DFT results

DFT-r2SCAN run on Mg2Ba2Te3Se [Pm] (remark: doubtful) finished: effective mass of electrons = 0.59 m0
DFT-r2SCAN run on YScNi2Al4 [Amm2] finished: DOS near E_F (about ±0.2 eV) = 0.424 states/eV per atom
BEEF-vdW run on CsRb3Co2O4 [Amm2] (remark: doubtful: it includes the strain energy of another functional's geometry) finished: ΔH_f = -1.2 eV/atom
DFT-r2SCAN run on LaY2Ga [P4/mmm] finished: DOS near E_F (about ±0.2 eV) = 0.889 states/eV per atom, average electron speed at the Fermi level = 3.305 10⁵ m/s, directionally averaged bare plasma frequency = 3.501 eV, ab-plane unscreened plasma frequency = 3.716 eV, ω_p ∥ c = 3.023 eV, orientation-averaged ρλ product = 15.87 10⁻¹⁶ Ω m²
MACE-MPA-0 (machine-learned potential) run on Ga2SeTe2 [Imm2], +3% biaxial strain in the (001) plane, other dimensions held finished: E(ε) − E(0) = 12.05 meV per atom, average in-plane normal stress (+ tensile, − compressive) = 1.927 GPa
PET-OMat-S (machine-learned potential) run on AlKF2Cl2 [P4/mmm] finished: mean atomic volume = 19 Å^3/atom
DFT-r2SCAN run on SnInZnBa [R3m] finished: mean atomic volume = 30 Å^3/atom
DFT-r2SCAN run on Ca3BAsO3 [P63/mmc] finished: effective mass of electrons = 0.29 m0
r2SCAN+D3(BJ) run on ordered In2Se2.5S0.5 [Cm], -1.2% uniaxial strain along [010] (remark: without LO-TO splitting) finished: highest phonon wavenumber at q = 0 (without LO–TO splitting) = 294 cm⁻¹
DFT-PBEsol run on AlCuCa [P-6m2] finished: mean atomic volume = 21 Å^3/atom
DFT-HSE06 run on KSnSe2S [P-1] (remark: doubtful: it relaxed to a cell whose proportions differ from the given one's by over 8%) finished: ΔH_f = -0.7 eV/atom
MS1 run on rutile GeO2 [P42/mnm] finished: calculated bandgap energy = 2.2 eV; vs experimental value: band gap = 4.6 eV (rutile, single crystal, spectroscopic ellipsometry)
DFT-r2SCAN run on VRh3 [Pm-3m], -2.4% uniaxial strain along [001] finished: mean atomic volume = 13 Å^3/atom; vs experimental value: unstrained VRh3 (Pm-3m): volume = 13.66 Å³/atom (diffraction)
DFT-HSE06 run on TaTiCSi [Pmm2] finished: mean atomic volume = 14 Å^3/atom
DFT (LDA) run on CoRh2Hf [P4/mmm] (remark: doubtful: it relaxed to a cell whose proportions differ from the given one's by over 8%) finished: DOS near E_F (about ±0.2 eV) = 1.141 states/eV per atom, average electron speed at the Fermi level = 3.296 10⁵ m/s, maximum site-projected spin moment = 0.000 μ_B
DFT-r2SCAN run on MnCu2SiSe4 [I-42m], +1.6% biaxial strain in the (001) plane, other dimensions held finished: lowest optical-branch frequency at the BZ center (negative for an imaginary mode) = 59.71 cm⁻¹
DFT-HSE06 run on ZnIr2Ge [P4/mmm] finished: lowest optical-branch frequency at the BZ center (negative for an imaginary mode) = 80.24 cm⁻¹
DFT-PBEsol run on KGeO6I [P312] finished: ε_s = 7
WC run on AlMnSi [I4mm] finished: ΔH_f = -0.4 eV/atom
r2SCAN+rVV10 run on CoFI [P21/m] finished: magnetization M = 1.0 Bohr magnetons per atom
LAK run on VWZrN2 [Cc] finished: DOS near E_F (about ±0.2 eV) = 0.451 states/eV per atom
r2SCAN+D3(BJ) run on magnesium telluride (MgTe) [R-3m], +1% biaxial strain in the (0001) plane, other dimensions held finished: lowest optical-branch frequency at the BZ center (negative for an imaginary mode) = 62.76 cm⁻¹
DFT-HSE06 run on Al3Ru2Ta [P4mm] finished: calculated bandgap energy = 0.0 eV
DFT-PBEsol run on PtIrMo4Nb2 [Pm] (remark: without LO-TO splitting) finished: highest phonon wavenumber at q = 0 (without LO–TO splitting) = 304 cm⁻¹
DFT-r2SCAN run on SnRh2Ti [I4/mmm] finished: single-crystal elastic constant C13 = 162.4 GPa, single-crystal elastic constant C33 = 304.2 GPa, single-crystal elastic constant C44 = 82.07 GPa, directionally averaged bare plasma frequency = 2.570 eV, ab-plane unscreened plasma frequency = 1.749 eV, ω_p ∥ c = 3.701 eV
DFT-PBEsol run on CoPdAg2In [P3m1], +0.8% biaxial strain in the (0001) plane (remark: without LO-TO splitting) finished: highest phonon wavenumber at q = 0 (without LO–TO splitting) = 207 cm⁻¹
DFT-r2SCAN run on InHg2CuTeS3 [P1], on the lattice of CuHg2GaTeS3 finished: average nearest-neighbor distance ⟨d_NN⟩ = 2.377 Å, mean bond length between the In site and its 4 nearest neighbours = 2.532 Å
MACE-MPA-0 (machine-learned potential) run on LaIrH6 [R-3m], +1.2% biaxial strain in the (11-20) plane finished: E(ε) − E(0) = 1.200 meV per atom, average in-plane normal stress (+ tensile, − compressive) = 1.669 GPa
DFT-HSE06 run on AgYSrS2Se [Cmcm] finished: mass per unit volume = 4.840 g/cm^3, average nearest-neighbor distance ⟨d_NN⟩ = 2.656 Å, unit cell dimension a = 4.054 Å, cell length b = 13.60 Å, cell parameter along the c axis = 10.64 Å, mean bond length between the Sr site and its 10 nearest neighbours = 3.339 Å
DFT-r2SCAN run on CuKS [Pnma] (remark: without LO-TO splitting) finished: highest phonon wavenumber at q = 0 (without LO–TO splitting) = 421 cm⁻¹
ωB97X run on Al3P2As [P3m1], +1.5% biaxial strain in the (0001) plane finished: calculated direct band gap = 7.567 eV
DFT-PBEsol run on Y2B3C [Imm2] finished: mean atomic volume = 11 Å^3/atom